{"compound": "Al2BInN4", "space_group": "P-42m, tetragonal", "system": "-2% [001] uniaxial strain", "method": "PET-MAD-S 1.6 (machine-learned potential)", "average volume per atom [Å^3/atom]": 10.2}
{"compound": "BaBe2N2", "space_group": "I4/mcm", "method": "LAK", "average volume per atom [Å^3/atom]": 13.7}
{"compound": "CuLaO2", "space_group": "C2/m, monoclinic", "method": "r2SCAN", "average volume per atom [Å^3/atom]": 18.1, "experimental value": "CuLaO2 (R-3m): volume 18.10 Å³/atom (diffraction)"}
{"compound": "NiAs-type NiTe", "method": "CHGNet 0.3.0 (machine-learned potential)", "average volume per atom [Å^3/atom]": 18.4, "experimental value": "volume 18.15 Å³/atom (diffraction)"}
{"compound": "BaLi3", "space_group": "Fm-3m", "method": "PET-OMAD-S (machine-learned potential)", "average volume per atom [Å^3/atom]": 31.8}
{"compound": "NaCl-type LaS", "method": "PBEsol", "average volume per atom [Å^3/atom]": 24.5, "experimental value": "volume 25.08 Å³/atom (diffraction)"}
{"compound": "211 MAX phase AlCNb2", "method": "PBEsol", "average volume per atom [Å^3/atom]": 14.3}
{"compound": "ThCr2Si2-type Co2ScSi2", "method": "LDA", "average volume per atom [Å^3/atom]": 13.0}
{"compound": "BN", "space_group": "F-43m, cubic", "system": "external pressure of 16 GPa", "method": "r2SCAN+D3(BJ)", "average volume per atom [Å^3/atom]": 5.6, "experimental value": "BN (F-43m) at ambient pressure: volume 5.91 Å³/atom (diffraction)"}
{"compound": "B20 PtAl", "space_group": "P213", "method": "PBE", "average volume per atom [Å^3/atom]": 15.0}
{"compound": "D022-Ga3Ti", "system": "biaxially strained by +0.5% in the (001) plane", "method": "r2SCAN", "average volume per atom [Å^3/atom]": 15.6, "experimental value": "unstrained Ga3Ti (I4/mmm): volume 15.67 Å³/atom (diffraction)"}
{"compound": "WMoN", "space_group": "I41md", "method": "r2SCAN", "average volume per atom [Å^3/atom]": 12.0}
{"compound": "cubic AsB", "system": "external pressure of 12 GPa", "method": "PBEsol", "average volume per atom [Å^3/atom]": 12.7, "experimental value": "AsB (F-43m) at ambient pressure: volume 13.63 Å³/atom (diffraction)"}
{"compound": "CaCuP", "space_group": "P63/mmc, hexagonal", "method": "PET-OMat-S (machine-learned potential)", "average volume per atom [Å^3/atom]": 18.5}
{"compound": "hexagonal GaInO3", "space_group": "P63/mmc, hexagonal", "system": "+0.8% [0001] uniaxial strain", "method": "PET-OMat-S (machine-learned potential)", "average volume per atom [Å^3/atom]": 12.1, "experimental value": "unstrained GaInO3 (P63/mmc): volume 11.42 Å³/atom (diffraction)"}
{"compound": "W", "space_group": "Im-3m", "method": "r2SCAN", "average volume per atom [Å^3/atom]": 16.0, "experimental value": "volume 15.85 Å³/atom (298 K, diffraction)"}
{"compound": "rutile F2Zn", "space_group": "P42/mnm, tetragonal", "system": "external pressure of 16 GPa", "method": "PBE", "average volume per atom [Å^3/atom]": 10.8, "experimental value": "F2Zn (P42/mnm) at ambient pressure: volume 11.56 Å³/atom (293 K, diffraction)"}
{"compound": "wurtzite GaP", "space_group": "P63mc, hexagonal", "method": "rVV10", "average volume per atom [Å^3/atom]": 21.1, "experimental value": "GaP (F-43m): volume 20.24 Å³/atom (diffraction)"}
{"compound": "tetragonal C2Ca", "system": "+1.5% [110] uniaxial strain", "method": "PBEsol+D3", "average volume per atom [Å^3/atom]": 15.5, "experimental value": "unstrained C2Ca (P-1): volume 16.32 Å³/atom (diffraction)"}
{"compound": "zinc-blende CdS", "space_group": "F-43m", "system": "at 1 GPa", "method": "Stillinger-Weber (force field)", "average volume per atom [Å^3/atom]": 24.4, "experimental value": "CdS (F-43m) at ambient pressure: volume 24.81 Å³/atom (diffraction)"}
{"compound": "BPS4", "space_group": "I-4, tetragonal", "method": "PBEsol", "average volume per atom [Å^3/atom]": 18.5, "experimental value": "BPS4 (I222): volume 22.15 Å³/atom (diffraction)"}
{"compound": "IrS2", "space_group": "P42/mnm", "method": "SevenNet-0 (machine-learned potential)", "average volume per atom [Å^3/atom]": 17.6, "experimental value": "IrS2 (Pnma): volume 16.54 Å³/atom (diffraction)"}
{"compound": "ScTaO4", "space_group": "I-4m2", "method": "PBEsol", "average volume per atom [Å^3/atom]": 13.1}
{"compound": "rock-salt PbSe", "space_group": "Fm-3m", "system": "+1.5% biaxial strain in the (001) plane", "method": "PBE", "average volume per atom [Å^3/atom]": 31.1, "experimental value": "unstrained PbSe (Fm-3m): volume 28.71 Å³/atom (diffraction)"}
{"compound": "hexagonal SZn", "system": "biaxially strained by +0.8% in the (0001) plane", "method": "PBEsol", "average volume per atom [Å^3/atom]": 19.4, "experimental value": "unstrained SZn (P63mc): volume 19.81 Å³/atom (diffraction)"}
{"compound": "fcc Ca", "system": "biaxially strained by +1% in the (111) plane", "method": "r2SCAN", "average volume per atom [Å^3/atom]": 43.8, "experimental value": "unstrained Ca (Fm-3m): volume 43.63 Å³/atom (299 K, diffraction)"}
{"compound": "In", "space_group": "Cmce", "method": "r2SCAN", "average volume per atom [Å^3/atom]": 28.9, "experimental value": "In (I4/mmm): volume 25.49 Å³/atom (diffraction)"}
{"compound": "rock-salt PbS", "system": "external pressure of 3 GPa", "method": "r2SCAN", "average volume per atom [Å^3/atom]": 25.4, "experimental value": "PbS (Fm-3m) at ambient pressure: volume 26.06 Å³/atom (250 K, diffraction)"}
{"compound": "delta-HfN", "system": "external pressure of 6 GPa", "method": "PBEsol", "average volume per atom [Å^3/atom]": 11.1, "experimental value": "HfN (Fm-3m) at ambient pressure: volume 11.53 Å³/atom (diffraction)"}
{"compound": "hexagonal close-packed Li", "system": "-1.5% [0001] uniaxial strain", "method": "PBE", "average volume per atom [Å^3/atom]": 19.9, "experimental value": "unstrained Li (P63/mmc): volume 21.34 Å³/atom (78 K, diffraction)"}
{"compound": "AuPdSbSn", "space_group": "P3m1, trigonal", "method": "r2SCAN", "average volume per atom [Å^3/atom]": 21.8}
{"compound": "antiperovskite Sr3NSb", "space_group": "Pm-3m", "method": "LDA", "average volume per atom [Å^3/atom]": 26.2}